Simulation summary

D03 Fe$_{3}$Ge, no spin by mBEEF -> V/N 10.7 A^3/atom; vs experiment: Fe3Ge (P63/mmc): volume = 12.21 Å³/atom (diffraction)